Calculated properties

- Co5Ti4Mg (P4/mmm): DFT-LDA V/N 12 Å³ per atom
- CsScS2 (P63/mmc): r2SCAN meta-GGA formation energy per atom -2.0 eV/atom
- Ti3HfP2 (I4mm): r2SCAN meta-GGA formation energy per atom -1.2 eV/atom
- IrCo3Cu4Te8 (R-3m): HSE06 hybrid DFT (remark: doubtful) calculated direct gap E_g,dir 0.854 eV
- TaAl2C2 (Immm): HSE06 hybrid DFT formation energy per atom 0.0 eV/atom
- MgTa2B6 (P6/mmm): GGA-PBEsol (remark: without LO-TO splitting) top zone-centre optical mode 891 cm⁻¹
- Zn2Ni4TiGe (P4/mmm), ordered P4/mmm structure with 100% unlike-atom pairs: GGA-PBEsol DOS near E_F (about ±0.4 eV) 0.673 states/eV per atom
- Ga2Bi2Se3Te3 (R3m): rev-vdW-DF2 V/N 28 Å³ per atom
- tetragonal SiS2 (I-42d), +1.2% shear strain between [110] and [001]: DD-r2SCANH calculated direct gap E_g,dir 5.077 eV
- Ga2GeN (P6_3/mmc): BEEF-vdW V/N 15 Å³ per atom
- AuAsSe4 (C2/c): r2SCANh calculated bandgap 1.2 eV
- Cu4RbCsAs2 (Pmm2): WC formation energy per atom -0.1 eV/atom
- V2FeSi2 (P4/mbm): HLE17 (remark: doubtful) optical reflectivity at a wavelength of 589 nm 50.00 %, index of refraction at 589 nm 3.134, k at 589 nm 2.825, index of refraction at 193 nm 2.057, k at 193 nm 2.191
- Pt2GaSn (Fdd2): r2SCAN meta-GGA DOS near E_F (about ±0.4 eV) 0.332 states/eV per atom, VRH shear modulus G 41.08 GPa, Young's modulus (Voigt–Reuss–Hill average) 112.2 GPa, Poisson's ratio (Voigt–Reuss–Hill average) 0.365, longitudinal wave velocity of the polycrystalline aggregate 3.858 km/s, v_t (polycrystal) 1.777 km/s
- Ag3Cu2Pd2 (Cm): EAM (force field) V/N 15 Å³ per atom
- MgBa2S2Br2 (I4/mmm), +1.2% biaxial strain parallel to (001): SevenNet-0 (machine-learned potential) strain energy 1.925 meV per atom, average in-plane normal stress (+ tensile, − compressive) 0.821 GPa
- hexagonal tungsten(VI) oxide (P6/mmm), -1% biaxial strain parallel to (11-20): GGA-PBEsol V/N 15 Å³ per atom; vs experiment: unstrained WO3 (P6/mmm): volume 14.99 Å³/atom (diffraction)
- CuBSi4N4 (P-43m): GGA-PBEsol (remark: without LO-TO splitting) top zone-centre optical mode 1269 cm⁻¹
- Ca3Sc3Si2TaO14 (P321): HSE06 hybrid DFT effective mass of electrons 4.59 m_e
- Mn3As (P6_322): HSE06 hybrid DFT (remark: not the ground state) calculated bandgap 0.0 eV
- AlCu2Co2Rh (Imm2): r2SCAN meta-GGA V/N 12 Å³ per atom
- Al2Ta2Ti (P4/mbm), lattice parameters set to TiMo2Al2 values: SevenNet-l3i5 (machine-learned potential) (remark: doubtful: it relaxed to a cell whose proportions differ from the given one's by over 8%) VRH shear modulus G 75.22 GPa, Young's modulus (Voigt–Reuss–Hill average) 200.8 GPa, elastic constant C11 255.7 GPa, elastic constant C12 166.1 GPa, elastic constant C13 181.8 GPa, elastic constant C33 250.8 GPa
- Al4Ga3Ba2Ge (P-4m2): PET-MAD-S 1.6 (machine-learned potential) minimum optical phonon frequency ω_min at the Γ point (imaginary modes negative) 67.37 cm⁻¹
- TaCoIrNi (Pmmm): r2SCAN meta-GGA minimum optical phonon frequency ω_min at the Γ point (imaginary modes negative) 129.0 cm⁻¹
- TiBiO3 (P6_3/mmc): MS-PBEl (remark: doubtful: it includes the strain energy of another functional's geometry) formation energy per atom -1.8 eV/atom
- Ni3Co (P63/mmc): PBEsol+SOC DOS near E_F (about ±0.2 eV) 1.522 states/eV per atom, maximum spin magnetic moment on a single atom 1.722 μB, magnitude of the largest atomic orbital magnetic moment 0.082 μB; vs experiment: Ni3Co (alloy, Fm-3m): ordered moment 1.9 μB (for Co, neutron diffuse scattering)
- PbIn2CaCl6 (R3): PET-OMAD-S (machine-learned potential) compression modulus 20 GPa
- RuCaC (P4/nmm): TPSS DOS near E_F (about ±0.2 eV) 0.443 states/eV per atom
- AgLiAl2Te4 (I-4): GGA-PBEsol theoretical density 4.757 g/cc, mean nearest-neighbour (NN) spacing 2.655 Å, a-axis lattice constant 6.299 Å, unit-cell parameter c 11.95 Å, mean distance d_avg of the 4 nearest atoms from the Li site 2.718 Å
- Al6Zn6ErY2 (Fmmm): GGA-PBEsol V/N 18 Å³ per atom
- MgCu2Ga (I-4m2): SCAN DOS near E_F (about ±0.2 eV) 0.292 states/eV per atom, mean magnitude of the group velocity on the Fermi surface 8.992 10⁵ m/s
- VMgPO6 (Cm): GGA-PBEsol V/N 12 Å³ per atom